Crystal & Space group & System & measured & Method & Result \\
\hline
PaSe$_2$Cl & Cmcm & - & - & optB86b-vdW & ρ 6.93 g/cm^3 \\
La3ThPSe5 & Pmn21 & - & - & r²SCAN+rVV10 & calculated bandgap energy 0.59 eV \\
CsKF$_2$ & Fd$\bar{3}$m & - & - & r²SCAN+rVV10 & net spin moment 0.00 μ_B/atom \\
gadolinium orthochromite & Pnma & - & density = 7.662 g/cm³ (perovskite, from unit-cell volume) & r²SCAN+U & ρ 7.63 g/cm^3; energy above the convex hull of competing phases -76 meV atom⁻¹ \\
Tl$_2$Pb$_2$Si$_2$O$_7$ & P$\bar{3}$m1 & - & - & r²SCAN+rVV10 & ΔH$_f$ -2.02 eV/atom \\
CoMnO2 & P21/c & - & - & r²SCAN+U & largest atomic magnetic moment 3.98 μ_B; magnetization 0.00 T; energy change from FM to the most stable non-FM ordering -101 meV per magnetic atom \\
LiBaCuS$_2$ & P4/nmm & - & - & HSE06 & calculated min. direct gap 1.72 eV \\
Co$_2$ZnGa & I4/mmm & - & - & r²SCAN & ρ 8.94 g/cm^3; cohesive energy 3.51 eV/atom; DOS at the Fermi level 0.54 per eV per atom \\
SrZnI4 & I41/a & - & - & HSEsol & calculated min. direct gap 3.52 eV; ρ 4.97 g/cm^3; energy above the convex hull of competing phases 38 meV atom⁻¹ \\
Na2TiTeO6 & R3 & - & - & r²SCANh & calculated bandgap energy 4.21 eV \\
orthorhombic perovskite sodium metaantimonate & - & - & volume = 11.21 Å³/atom (diffraction) & r²SCAN+rVV10 & volume 11.2 Å3/atom \\
yttrium tetraboride & P4/mbm & spin-unpolarized & YB4 (UB4 type, P4/mbm): formation enthalpy = -261.7 kJ/mol (298 K, reaction calorimetry with Pt) & r²SCAN & ΔH$_f$ -0.66 eV/atom \\
CsFeTiO$_4$ & P321 & transition: Néel & - & r²SCAN linear response, mean field & linear-response MFA antiferromagnetic transition temperature T_N 1455 K \\
Eu$_2$YbAs$_2$ & R$\bar{3}$ & - & - & r²SCAN & net spin moment 2.80 μ_B/atom \\
Mg$_2$V$_2$O$_5$ & C2/m & - & - & HSE06 & calculated bandgap energy 1.72 eV \\
K$_3$SeS$_2$ & P31m & - & - & HSE06 & calculated bandgap energy 2.11 eV \\